PET-OMat-S (machine-learned potential) run on Ni2CuSn [#38] finished: E_form = -0.12 eV per atom
DFT (PBEsol) run on LaRh3B [Pm-3m], +1.5% uniaxial strain along [001] finished: mean atomic volume = 15.2 A^3/atom; vs measured: unstrained LaRh3B (Pm-3m): volume 15.27 Å³/atom (diffraction)